MgIn₂SeS₃ [P1], uniaxial strain ε = +1.2% along [100] | r2SCAN | strain energy: 0.266 meV atom⁻¹ | uniaxial stress σ (positive in tension): 0.274 GPa
Al₄CO₄ [Cmc2₁], uniaxial strain ε = +2.25% along [001] | DD-RSH-CAM | computed band-gap energy: 6.55 eV
wurtzite ZnO [P63mc] | r2SCAN | mean phonon thermal conductivity κ_ph at a temperature of 300 K: 49.17 W/m-K | lattice thermal conductivity perpendicular to the c axis at 300 K: 46.70 W/m-K | c-axis lattice thermal conductivity at 300 K: 54.11 W/m-K | orientation-averaged phonon thermal conductivity at 300 K for isotopically pure material: 54.67 W/m-K; vs expt.: thermal conductivity = 60 W/(m K) (300 K), thermal conductivity = 60 W/(m K) (wurtzite, in the basal plane), thermal conductivity = 54 W/(m K) (single crystal, along c, 300 K)
BaMgBiH [P4/nmm] | r2SCAN | cell parameter a: 4.722 Å | lattice parameter c: 9.593 Å | mass density: 5.770 g/cm³ | ⟨d_NN⟩: 2.829 Å
Zn₂Ga₂O₅ [R3m], +3% equibiaxial strain in (101̄0) | r2SCAN (remark: without LO-TO splitting) | ω_max(Γ): 698 1/cm
Ta₅Pt [Cmmm] | HSE06 (remark: without LO-TO splitting) | ω_max(Γ): 185 1/cm
NbRuIrCo [Pmmm], pressure: 3 GPa | HSE06 | minimum optical phonon frequency ω_min at the Γ point (imaginary modes negative): 155.8 1/cm
KRb₂F₃ [I4/mmm] | r2SCAN (remark: doubtful) | hole conductivity effective mass (directional harmonic mean): 5.665 m0
SrRuPb₂O₆ [R3̄] | HISS | V/N: 14.5 Å³/atom
BaSbAsO₆ [P312] | TM | V/N: 14.7 Å³/atom
Ru₄Cu₃NiP₄ [P4̄3m] | HSEsol (remark: doubtful) | D(E) averaged from about 0.4 eV below to about 0.4 eV above E_F: 0.292 states/eV per atom
SiSn [P63mc] | evGW0@r2SCAN | computed band-gap energy: 0.97 eV
V₅Au [Cmmm] | PBEsol | Θ_D (elastic): 402.6 K
Be2Mg2Se3Te [R3m], +2% uniaxial strain along [1-100] | r2SCAN | strain energy: 1.808 meV atom⁻¹ | uniaxial stress σ (positive in tension): 1.227 GPa
Sr₂CaPbTe₄ [P2/m], uniaxial strain ε = +1.5% along [001] | PBEsol | V/N: 34.5 Å³/atom
ordered Sn₀.₃₇₅Ge₀.₂₅Si₀.₃₇₅ [P3m1], pressure: 1 GPa | LDA | D(E) averaged from about 0.2 eV below to about 0.2 eV above E_F: 0.184 states/eV per atom
ZnGa₃ [I4/mmm] | SevenNet-0 (machine-learned potential) | V/N: 18.1 Å³/atom
AuAsS [Pnma] | r2SCAN | D(E) averaged from about 0.4 eV below to about 0.4 eV above E_F: 0.103 states/eV per atom
Mg₂AuAg [P4/mmm] | PBEsol | formation energy from the elements: -0.43 eV/atom
VWSe2Te2 [P3m1] | LDA (remark: doubtful: it includes the strain energy of another functional's geometry) | formation energy from the elements: -0.41 eV/atom
Hf₃ZnCd₂Ga₆ [C2/m] | HSE06 | D(E) averaged from about 0.4 eV below to about 0.4 eV above E_F: 0.256 states/eV per atom | mixing enthalpy with respect to P4/mmm HfZnGa₂ and P4/mmm HfCdGa₂: 7.390 meV atom⁻¹
Zr₂TaVN₄ [P3m1] | HISS | computed band-gap energy: 0.00 eV
Rh7Co [Fm-3m] | HSE06 (remark: not the ground state) | magnetic moment: 0.41 μB per atom
Mg₂Sc₂Cu₃Zn [P4̄m2] | r2SCAN | D(E) averaged from about 0.2 eV below to about 0.2 eV above E_F: 0.584 states/eV per atom
TaTiSi₄ [F222] | HSE06 | computed band-gap energy: 0.00 eV
YKSe₂ [P3̄m1] | HSE06 | computed E_g^dir: 3.452 eV
Li₂HfBr₆ [P3̄1m] | rVV10 | V/N: 26.7 Å³/atom
Y2NbVO8 [I-4m2] | r2SCAN+rVV10 (remark: doubtful: it includes the strain energy of another functional's geometry) | formation energy from the elements: -3.33 eV/atom
LiMgSb [P63mc] | PBEsol | static k value: 18.4
ZrS [P4/nmm], -1.6% biaxial strain in the (110) plane | optB88-vdW | D(E) averaged from about 0.2 eV below to about 0.2 eV above E_F: 0.680 states/eV per atom | strain energy: 9.617 meV atom⁻¹ | mean in-plane stress (negative in compression): -5.492 GPa
K₂CuIrH₆ [P3̄m1], +0.5% equibiaxial strain in (0001) | MACE-MPA-0+D3(BJ) (machine-learned potential) | V/N: 13.4 Å³/atom
Zn₂Si [Immm] | PET-OMat-S (machine-learned potential) | formation energy from the elements: 0.21 eV/atom